Calculated properties

| Crystal | Symmetry | Method | Result | lab value |
|---|---|---|---|---|
| BaSb2O6 | P-31m, trigonal | DFT-r2SCAN | hole self-trapping energy 0.97 eV; depth of the self-trapped hole's level 2.67 eV | - |
| (101) trirutile-type Al2TeO6 surface | - | r²SCAN+rVV10 | surface energy 1.76 J/m2 | - |
| beta-In2S3 | - | r²SCAN+rVV10 | volume 23.7 Å³/atom | volume = 23.49 Å³/atom (293 K, diffraction) |
| Lu2Y2C3 | C2, monoclinic | r²SCAN+rVV10 | calculated band gap 0.73 eV | - |
| ZnBe4S5 | I-4 | DFT-r2SCAN | density 2.82 g/cm³; energy above competing phases 12 meV/atom; cohesive energy 4.30 eV/atom | - |
| Li3TaSe4 | P-43m | r²SCAN+rVV10 | energy of formation -1.13 eV/atom | - |
| Cd(OH)Cl | P63mc, hexagonal | r²SCAN+rVV10 | density-of-states mass of the electrons 0.32 mₑ; density-of-states mass of the holes 8.54 mₑ; electrons' least distance to the next band, among the states near their edge 1.97 eV; electron mass in the lightest direction 0.32 mₑ; electron mass in the heaviest direction 0.33 mₑ; distance from the electrons' edge to the other spin's 0.00 eV | - |
| Y3Sb5O12 | I213 | DFT-HSE06 | calculated band gap 3.25 eV | - |
| (11-26) MgHfO3 surface | R3c, rhombohedral | DFT-r2SCAN | surface energy 1.89 J/m2 | - |
| CaHfO3 | Cmcm, orthorhombic | DFT-r2SCAN | net moment 0.00 μB/atom | - |
| Li9WN5 | I-4, tetragonal | DFT-r2SCAN | volume 9.7 Å³/atom | - |
| Bi2Zr9N6 | P-31m, trigonal | DFT-r2SCAN | net moment 0.00 μB/atom | - |